Computed values

## tetragonal AlIn<sub>2</sub>RbCs<sub>2</sub>Se<sub>6</sub> (space group I4/mcm)
r2SCAN+rVV10 results
shear modulus: 15 GPa
Young's modulus: 37 GPa

## monoclinic VTa<sub>12</sub>O<sub>33</sub> (space group C2)
r²SCAN results
remark: the magnetic order is undecided
largest atomic moment: 0.31 μB
magnetisation: 0.02 T
size of the spin polarisation at Fermi level: 57 %
lead of parallel spins over the best other order: 0.0 meV per magnetic atom

## KHf4Zr2N7 (space group R-3m)
r²SCAN results
volume: 12.7 Å³ per atom

## monoclinic CaSb<sub>2</sub>O<sub>4</sub> (space group P2<sub>1</sub>/m)
r²SCAN results
volume: 17.1 Å³ per atom

## orthorhombic dinickel boride(201) surface (space group Cmce), spin polarisation off
r²SCAN results
surface energy: 2.36 J/m²

## orthorhombic Ga<sub>2</sub>Zn<sub>4</sub>Ag<sub>5</sub>Cu (space group Pmm2)
r²SCAN results
volume: 15.5 Å³ per atom

## hexagonal Mn<sub>5</sub>Ge<sub>3</sub> (space group P6<sub>3</sub>/mcm)
r²SCAN results
largest atomic moment: 3.45 μB
magnetisation: 1.60 T
size of the spin polarisation at Fermi level: 8 %
lead of parallel spins over the best other order: 14 meV per magnetic atom
experimental value: ordered moment 2.6 μB (hexagonal D8_8 Mn5Si3-type, for Mn, magnetometry), saturation magnetisation 1.24 T

## cubic Au<sub>3</sub>Cu<sub>4</sub>PbO<sub>12</sub> (space group Im-3)
r2SCAN+U results
volume: 10.5 Å³ per atom

## rhombohedral BeZnTe<sub>2</sub> (space group R3m)
r²SCAN results
calculated least direct gap: 2.53 eV

## orthorhombic KV<sub>2</sub>Mo<sub>2</sub>O<sub>12</sub>As (space group P2<sub>1</sub>2<sub>1</sub>2<sub>1</sub>)
r2SCAN+rVV10 results
largest atomic moment: 1.41 μB
magnetisation: 0.00 T
lead of parallel spins over the best other order: -5 meV per magnetic atom

## trigonal Zr<sub>3</sub>As<sub>2</sub>N<sub>2</sub> (space group P-3m1)
GGA-PBEsol results
volume: 15.2 Å³ per atom

## LiTaO2 (space group R-3m)
HSE results
calculated least direct gap: 2.77 eV

## triclinic BiGe<sub>7</sub>O<sub>15</sub>F(10-1) surface (space group P1)
r²SCAN results
remark: may be polar
surface energy: 0.79 J/m²

## monoclinic lithium triniobate (space group P2<sub>1</sub>/c)
r²SCAN results
net magnetic moment: 0.00 μB per atom

## cubic Ta<sub>2</sub>Ag<sub>2</sub>O<sub>7</sub> (space group Fd-3m)
r²SCAN results
shear modulus: 64 GPa
Young's modulus: 169 GPa

## beta-GaInO<sub>3</sub>
HSE06 with spin-orbit coupling where it matters, at 300 K results
density-of-states mass of the electrons in HSE06: 0.26 mₑ

## tetragonal scandium tantalate (space group I4<sub>1</sub>md)
DD-r2SCANH with spin-orbit coupling results
calculated band gap: 5.50 eV

## tetragonal Cd<sub>4</sub>Cs<sub>5</sub>As<sub>2</sub>Te<sub>2</sub>I<sub>3</sub> (space group P4/mmm)
r²SCAN results
net magnetic moment: 0.00 μB per atom

## tetragonal Zr<sub>2</sub>GeO<sub>2</sub>S (space group P4/nmm)
r²SCAN results
volume: 14.8 Å³ per atom

## ZrRe2 (space group R-3m), (10-10) surface
r²SCAN results
surface energy: 3.05 J/m²

## monoclinic GeSiS<sub>3</sub> (space group P2<sub>1</sub>/c)
r2SCAN+rVV10 results
volume: 23.1 Å³ per atom

## WC (space group P63/mmc), no spin
r²SCAN results
density: 15.50 g/cm³
cohesive energy: 7.73 eV/atom
states at Fermi level: 0.308 per eV per atom
experimental value: WC (P-6m2): density 15.77 g/cm³ (X-ray), cohesive energy 376 kcal/mol, or 8.15 eV per atom

## cubic Sc<sub>2</sub>CdSe<sub>4</sub> (space group Fd-3m)
r2SCAN+rVV10 results
density: 4.86 g/cm³
energy above competing phases: -3 meV/atom
cohesive energy: 4.56 eV/atom

## tetragonal SnZnRb<sub>2</sub>Te<sub>4</sub> (space group I-42m)
HSE results
calculated band gap: 1.43 eV